Calculated properties

Formula, Symmetry, System, Functional, Remark, Electron effective mass [m_e], expt.
orthorhombic SnGeSi2O8, "Pmmm, orthorhombic", "ε = +1.5% along [010], all other strain components zero", AM05, -, 0.29, -
InGaZnO4, R3m, +1.6% biaxial strain in the (0001) plane, RPBE, -, 0.19, unstrained InGaZnO4 (R-3m): electron mass 0.2 m_e (Seebeck coefficient against carrier density)
orthorhombic FeSbI, "Pmn21, orthorhombic", -, r2SCAN meta-GGA, doubtful, 1.58, -
orthorhombic GaY3O6, "Cmc21, orthorhombic", [001] axis strained uniaxially by +0.5%, DFT (PBEsol), -, 0.46, -
trigonal BeCd2S2Se, "P3m1, trigonal", -, mBJ, -, 0.25, -
orthorhombic In2SeS, "Pmn21, orthorhombic", -, r2SCAN meta-GGA, -, 0.33, -
tetragonal AlGaCu2Se4, "I-4, tetragonal", [100] axis strained uniaxially by -1.5%, GLLB-SC, -, 0.12, -
calcite-type GaBO3, R-3c, "-1.5% uniaxial strain along [1-100], other dimensions held", DFT-LDA, -, 0.65, -
tetragonal TiZrSr2O6, "I4/m, tetragonal", +1.5% (110) biaxial strain, DFT (PBEsol), doubtful: the result may have an error that comes from the set-up or the analysis, 0.79, -
AgAlS2, P3m1, -1% uniaxial strain along [1-100], PBE+D3(BJ), -, 0.20, -
tetragonal ZnCa4O5, "I4/mmm, tetragonal", -, DFT-LDA, -, 0.50, -
orthorhombic ScIn2N3, "Cmc21, orthorhombic", -, DFT (PBE), -, 0.37, -
monoclinic Ge4N4OS, "Cm, monoclinic", [010] axis strained uniaxially by -1%, PBE+D3, -, 0.30, -
trigonal ZnMgSSe, "P3m1, trigonal", -1.2% (0001) biaxial strain, DFT (PBE), -, 0.16, -
hexagonal lithium iodide (LiI), "P63/mmc, hexagonal", -, WC, -, 0.28, -
NaYGe2O6, P4/mmm, at 16 GPa, DFT (PBEsol), -, 0.27, -